{"compound": "C₂₆H₁₂F₆P₂S₄", "space_group": "P-1, No. 2", "method": "r2SCANh", "calculated direct band gap [eV]": 1.733}
{"compound": "ZrHf₂Se₄Te₂", "space_group": "Cm, No. 8", "system": "on the lattice of Hf2TiSe4Te2", "method": "r2SCAN+D3(BJ)", "electronic density of states near the Fermi level (within about 0.2 eV) [states/eV per atom]": 0.128}
{"compound": "Zn₅MgSe₂Te₄", "space_group": "P3m1, No. 156", "system": "+2.4% biaxial strain in the (0001) plane", "method": "PBEsol", "electron effective mass m* [m₀]": 0.11}
{"compound": "Ti₂Ta₂CoAl₇ intermetallic", "space_group": "Imm2, No. 44", "method": "SOGGA", "net spin moment [Bohr magnetons per atom]": 0.05}
{"compound": "hafnium aluminum niobium nitride (Hf₂Al₂NbN₅)", "space_group": "R-3m, No. 166", "method": "r2SCAN+SOC", "formation energy per atom [eV per atom]": -1.44}
{"compound": "Al₂CoSn intermetallic", "space_group": "P6₃/mmc, No. 194", "system": "on the lattice of Mg2CoSn", "method": "MS-PBEl", "electronic density of states near the Fermi level (within about 0.2 eV) [states/eV per atom]": 0.544, "spin polarization ratio near the Fermi energy [%]": 9.78, "largest atomic spin magnetic moment [μB]": 0.932}
{"compound": "BaScGeF", "space_group": "P4/nmm", "method": "GLLB-SC", "calculated direct band gap [eV]": 1.614}
{"compound": "Ni₃Co intermetallic", "space_group": "P6₃/mmc, No. 194", "system": "-2.4% biaxial strain in the (0001) plane", "method": "EAM (force field)", "total energy per atom referenced to zero strain [meV per atom]": 16.65, "average in-plane stress (tensile positive) [GPa]": -10.63}
{"compound": "YTaO₄ (yttrium tantalate)", "space_group": "Cmc2₁, No. 36", "method": "LDA", "remark": "doubtful: it includes the strain energy of another functional's geometry", "formation energy per atom [eV per atom]": -3.74, "measured": "YTaO4 (M' monoclinic, P2/c): formation enthalpy -2067 kJ/mol (powder, 298 K, oxide melt solution calorimetry with literature oxide enthalpies)"}
{"compound": "rubidium rhodium sulfide (RbRhS₂)", "space_group": "R-3m, No. 166", "method": "r2SCAN", "elastic constant C33 [GPa]": 98.49, "elastic constant C44 [GPa]": 37.57, "VRH Poisson's ratio": 0.267, "longitudinal wave velocity of the polycrystalline aggregate [km s⁻¹]": 4.991, "transverse sound velocity v_t of the polycrystalline aggregate [km s⁻¹]": 2.814, "elastic Debye temperature θ_D [K]": 337.4}
{"compound": "HfZrPtS3Se3", "space_group": "Cm", "method": "r2SCAN+D3(BJ)", "hole effective mass (harmonic mean over directions) [m₀]": 0.528, "median optical transition energy E_med [eV]": 3.381}
{"compound": "C₁₀HgMn₂O₁₀", "space_group": "P-1, No. 2", "system": "at 4.5 GPa", "method": "sX-LDA", "calculated direct band gap [eV]": 3.397}